Calculated properties

DFT-r2SCAN gives monoclinic Fe₅Pd₇ (space group C2/m, monoclinic) a stiffness coefficient c11 of 291 GPa, a stiffness coefficient c12 of 160 GPa, a stiffness coefficient c13 of 109 GPa, a stiffness coefficient c22 of 238 GPa, a stiffness coefficient c23 of 119 GPa and a stiffness coefficient c33 of 283 GPa.

DFT-r2SCAN gives α-Y₂Si₂O₇ a stiffness coefficient c11 of 245 GPa, a stiffness coefficient c12 of 83.7 GPa, a stiffness coefficient c13 of 111 GPa, a stiffness coefficient c22 of 270 GPa, a stiffness coefficient c23 of 67.7 GPa and a stiffness coefficient c33 of 217 GPa.

DFT-r2SCAN gives monoclinic Mn(O₂)₂ (space group P2/m, monoclinic) a magnetic moment per atom of 0.60 μB/atom.

DFT-r2SCAN predicts that rhombohedral Ra₂AcBiO₆ (space group R-3, rhombohedral) has a mean Bader atomic volume of radium of 28.0 Å3, a mean Bader atomic volume of bismuth of 12.5 Å3, a mean Bader atomic volume of actinium of 20.5 Å3 and a mean Bader atomic volume of oxygen of 15.6 Å3.

r2SCAN+rVV10 shifted to the HSE06 gap predicts that triclinic C₁₅H₁₂BF₄N₃O (space group P-1, triclinic) has a refractive index in the long-wavelength limit of 1.86, an ion-clamped dielectric constant of 3.45, a n(589 nm) of 1.97, a long-wavelength Δn of 0.579, a birefringence Δn at 589 nm of 0.714 and a V_d of 7.6.

DFT-r2SCAN predicts that orthorhombic RuPtP (space group Pnma, orthorhombic) has a L* of 77, a CIE 1976 a* coordinate of 1, a CIELAB b* (+ yellow, − blue) of 8 and a C* of 8.

DFT-r2SCAN gives Zr3Pd4P4 (space group Pm) an Im ε_inter at ħω = 0.5 eV of 18, an Im ε_inter at ħω = 0.75 eV of 22, an Im ε_inter at ħω = 1 eV of 26, an Im ε_inter at ħω = 1.25 eV of 24, an Im ε_inter at ħω = 1.5 eV of 25 and an Im ε_inter at ħω = 2 eV of 22.

DFT-r2SCAN predicts that rhombohedral BaPd₁₂B₆ (space group R-3m, rhombohedral) has a mean net atomic charge of Ba from Bader analysis of 1.41 e, a mean net atomic charge of Pd from Bader analysis of -0.16 e and a mean net atomic charge of B from Bader analysis of 0.08 e.

DFT-r2SCAN predicts that Mg3Au2Ga3 (space group Cmcm) has a L* of 83, a CIE 1976 a* coordinate of 4, a CIELAB b* (+ yellow, − blue) of -2 and a C* of 4.

r2SCAN shifted to the HSE06 gap predicts that Zn2SnO4 (space group Cmmm) has a refractive index in the long-wavelength limit of 1.97, an ion-clamped dielectric constant of 3.88, a n(589 nm) of 2.04, a long-wavelength Δn of 0.057, a birefringence Δn at 589 nm of 0.027 and a direct absorption edge (α = 1 μm⁻¹) of 2.64 eV. Experiment gives Zn2SnO4 (Fd-3m) a refractive index of 2 and an electronic permittivity of 4.06 (film, optical reflectance).

r2SCAN+rVV10 shifted to the HSE06 gap gives tetragonal Mg₃MnTe₄ (space group P-4m2, tetragonal) a refractive index in the long-wavelength limit of 2.28, an ion-clamped dielectric constant of 5.19, a n(589 nm) of 2.41, a long-wavelength Δn of 0.017, a birefringence Δn at 589 nm of 0.028 and a V_d of 13.

r2SCAN+U gives Cs2NiSF6 (space group I4/mmm) a cell volume per atom of 17.6 Å3/atom.

DFT-r2SCAN predicts that monoclinic Na₄CuO₃ (space group Cc, monoclinic) has a NN Cu–O separation of 1.84 Å and a NN Na–O separation of 2.21 Å.

r2SCAN+rVV10 shifted to the HSE06 gap gives monoclinic Cs₂Li₂GeCl₆ (space group C2/m, monoclinic) a direct absorption edge (α = 1 μm⁻¹) of 4.69 eV, a calculated blueshift of the absorption onset from the bandgap of 0.31 eV, a direct absorption edge (α = 10 μm⁻¹) of 4.78 eV, a direct contribution to the absorption coefficient at 589 nm of 0.00 per μm and a theoretical maximum power conversion efficiency of a 0.5 μm thick solar cell from direct absorption of 0.0 %.

DFT-r2SCAN predicts that tetragonal FeCoIr₂Be₂Si₂ (space group P-4m2, tetragonal) has an Im ε_inter at ħω = 3 eV of 15 and an Im ε_inter at ħω = 5 eV of 6.9.

r2SCAN+U shifted to the HSE06 gap gives monoclinic MgMnGe₂O₆ (space group C2/c, monoclinic) a refractive index at 39° from [001] at a wavelength of 589 nm of 1.83, a refractive index n_b at 589 nm of 1.86 and an index of refraction at 589 nm along a principal axis tilted 49° from a of 1.87.